Calculated properties

Task: estimate the DFT-PBEsol result for monoclinic HfZrSiGe (Pm).
Answer: ΔH_f -0.9 eV atom⁻¹

Task: estimate the PBE+U result for Eu9W4Pd (P63/mmc).
Answer: average volume per atom 32 Å³ per atom

Q: What does WC give for TaRuCoAl (P4mm) (+1.5% biaxial strain in the (001) plane)?
A: The density of states N(E) averaged over approximately E_F ± 0.2 eV is 0.520 states/eV per atom and the average Fermi velocity is 3.286 10⁵ m/s.

Task: estimate the DFT-PBEsol result for tetragonal Zn4GeSiO8 (I-4) (uniaxially strained by +1.5% along [001]).
Answer: average volume per atom 12 Å³ per atom

Q: What does WC give for cubic BiPtRhLi (F-43m) (P = 3 GPa)?
A: The average Fermi velocity is 2.929 10⁵ m/s.

Q: What does DFT-PBEsol give for defect chalcopyrite cadmium gallium selenide (ε_biax = +4.5% in the (001) plane, all other strains zero)?
A: The harmonic mean of the directional hole effective masses is 0.541 m0, the total energy per atom referenced to zero strain is 21.92 meV/atom and the average in-plane stress (tensile positive) is 2.811 GPa.

Q: What does SevenNet-l3i5 (machine-learned potential) give for monoclinic TiPd2PtSi4 (Pm) (remark: doubtful: it relaxed to a cell whose proportions differ from the given one's by over 8%)?
A: The G_VRH is 39.75 GPa, the E_Hill is 108.2 GPa, the Poisson's ratio (Voigt–Reuss–Hill average) is 0.361, the longitudinal acoustic velocity (polycrystalline average) is 4.889 km s⁻¹, the v_t (polycrystal) is 2.280 km s⁻¹ and the θ_D from the mean sound velocity is 307.1 K.

Q: What does PBE0@PBE give for trigonal BeCd2S3 (P3m1)?
A: The theoretical band gap is 3.3 eV.

Q: What does MACE-MPA-0+D3(BJ) (machine-learned potential) give for CsCl-type RbI (Pm-3m) (at 1 GPa)?
A: The G_VRH is 10.57 GPa, the E_Hill is 26.72 GPa and the enthalpy with the P63/mmc phase taken as zero is -55.27 meV/atom.
As measured, RbI (Fm-3m) at ambient pressure has a shear modulus of 5.03 GPa. As measured, RbI (NaCl structure, Fm-3m) at ambient pressure has a Young's modulus of 13.04 GPa (polycrystal, 298 K, Voigt-Reuss-Hill average of single-crystal constants, from single-crystal elastic constants).

Task: estimate the PBE0@PBE result for beta-tetraphosphorus pentasulfide.
Answer: theoretical minimum direct energy gap 3.895 eV

Q: What does optB88-vdW give for K2ClBr (C2/m) (+6.75% shear strain between [100] and [010])?
A: The harmonic mean of the directional hole effective masses is 1.553 m0, the total energy per atom referenced to zero strain is 8.960 meV/atom and the shear stress is 1.295 GPa.

Task: estimate the DFT (r2SCAN) result for rhombohedral zinc metastannate (R32).
Answer: ΔH_f -1.7 eV atom⁻¹

Task: estimate the DFT-PBEsol result for monoclinic Zn2CdSeTe2 (Cm).
Answer: compression modulus 51 GPa

Q: What does DFT (LDA) give for tetragonal TiSnPb2O6 (P4/mmm)?
A: The average volume per atom is 13 Å³ per atom.

Q: What does DFT-PBEsol give for an ultrathin sheet of Ga4Te2SeS (ε = +2% along the shortest lattice translation, zero transverse strain) (remark: doubtful)?
A: The E_vac − E_CBM is 4.2 eV.

Q: What does DFT-PBE give for Ga-jadeite (GaNaSi2O6) (uniaxially strained by +1.5% along [010])?
A: The average volume per atom is 11 Å³ per atom.
As measured, unstrained GaNaSi2O6 (C2/c) has a volume of 10.43 Å³/atom (295 K, diffraction).

Q: What does PET-OMat-S (machine-learned potential) give for FeCoPtNi5 (P4/mmm) (remark: without LO-TO splitting)?
A: The top zone-centre optical mode is 263 cm^-1.

Q: What does DFT (LDA) give for hexagonal NbMnSe4 (P-6m2)?
A: The magnetic moment per atom is 0.2 μB/atom.

Task: estimate the LDA (VWN) result for cubic HfSnO3 (Pm-3m) (P = 12 GPa).
Answer: theoretical band gap 1.7 eV

Q: What does MACE-MPA-0 (machine-learned potential) give for KRbSeBr6 (P42/mmc)?
A: The maximum zone-centre vibrational frequency of the computational cell is 203.2 cm^-1 and the ΔE vs. I-4m2 order is -0.043 meV/atom.

Task: estimate the DFT-PBE result for monoclinic InAlSc8N10 (P2/m) ((001) biaxial strain, ε = +1.5%).
Answer: theoretical band gap 0.3 eV

Task: estimate the WC result for cubic rubidium manganese fluoride.
Answer: maximum local spin moment 4.277 μB

Q: What does revPBE give for monoclinic Mo6WC7 (Cm) ((100) biaxial strain, ε = +2%)?
A: The density of states N(E) averaged over approximately E_F ± 0.4 eV is 0.237 states/eV per atom.

Task: estimate the EAM (force field) result for monoclinic Ni3Co2Fe (C2/m).
Answer: average volume per atom 11 Å³ per atom

Task: estimate the DFT-PBEsol result for tetragonal PTO (uniaxially strained by +2.4% along [100]).
Answer: average volume per atom 13 Å³ per atom
As measured, unstrained PbTiO3 (P4mm) has a volume of 12.68 Å³/atom (298 K, diffraction).

Q: What does DFT (LDA) give for orthorhombic bismuth selenochloride (Pnma)?
A: The theoretical band gap is 1.5 eV.

Task: estimate the DFT (LDA) result for trigonal GeY2Sb2Te7 (P3m1) ((0001) biaxial strain, ε = +1.5%).
Answer: total energy per atom referenced to zero strain 3.395 meV/atom and average in-plane stress (tensile positive) 1.164 GPa

Task: estimate the hybrid DFT (HSE06) result for CuP2BiSe6 (P-31c).
Answer: theoretical minimum direct energy gap 1.580 eV
When CuP2BiSe6 (P-31c) is measured, the band gap is 1.2 eV (powder, 295 K, diffuse reflectance).

Task: estimate the DFT-PBE result for monoclinic CuAgSr4O8 (C2/m) (ε_biax = -4.5% in the (001) plane, all other strains zero).
Answer: mean nearest-neighbour distance 2.043 Å, minimum first-shell distance around O 1.899 Å and longest O–neighbour distance in the first coordination sphere 2.052 Å

Q: What does PBE+D3 give for hexagonal GaInS2 (P-6m2) (uniaxially strained by +1.5% along [0001])?
A: The theoretical band gap is 1.1 eV.

Task: estimate the rev-vdW-DF2 result for monoclinic Pb8S2Se5Te (Pm).
Answer: density 7.958 g/cc, mean nearest-neighbour distance 3.030 Å, unit-cell parameter a 8.718 Å, lattice constant b 4.361 Å, c-axis lattice parameter 12.32 Å and angle between the a and c axes of the conventional cell 90.02 °

Task: estimate the DFT-PBEsol result for trigonal RuRe (P-3m1).
Answer: average volume per atom 14 Å³ per atom